First-principles data

With PBE, we obtain for half-Heusler ZrPdPb a mean atomic volume of 22.7 Å³/atom. In the lab, Na3NbO4 (C2/m) shows a volume of 12.16 Å³/atom (20 K, diffraction). With r2SCAN, we obtain for Na3NbO4 (sodium orthoniobate) in P21 a mean atomic volume of 14.5 Å³/atom. Calculations on K3Y3Sb4 in I-43d with r2SCAN yield a mean atomic volume of 37.1 Å³/atom. Calculations on Ba2AgO3 in Immm with r2SCAN yield a mean atomic volume of 18.2 Å³/atom. With vdW-DF-cx, we obtain for LiInP2Se6 in C2 a mean atomic volume of 23.9 Å³/atom. With r2SCAN+U, we obtain for Cs2MgVF6 in Fm-3m a mean atomic volume of 15.2 Å³/atom. With r2SCAN+rVV10, we obtain for KY(CO3)2 (potassium yttrium carbonate) in R-3 a mean atomic volume of 13.7 Å³/atom. Calculations on NaBeP in P4/nmm with r2SCANh yield a mean atomic volume of 15.7 Å³/atom.